DFT results

Formula; Symmetry; measured; Method; Bulk modulus K [GPa]
rock-salt CaTe; Fm-3m; bulk modulus 42 GPa (rock-salt); B3LYP; 36
spherocobaltite (CoCO3); -; bulk modulus 125 GPa (calcite structure, powder, 300 K, high-pressure energy-dispersive XRD); LAK; 132
CaMgSiO4 olivine; -; bulk modulus 113 GPa (monticellite, 300 K); DFT (r2SCAN); 111
skutterudite CoAs3; -; bulk modulus 101 GPa (skutterudite); BLYP; 93